DFT results

C8H14O6S2 [No. 2] was studied in r2SCAN+D3(BJ), where its volume per atom equals 9 Å^3/atom. Experiment gives C8H14O6S2 (P-1) a volume of 9.25 Å³/atom (120 K, diffraction). Within r2SCAN meta-GGA, Y2CoNi4Si3 [No. 115] (+2% uniaxial strain along [100], other dimensions held) is found to have a total magnetic moment per atom of 0.2 Bohr magnetons per atom.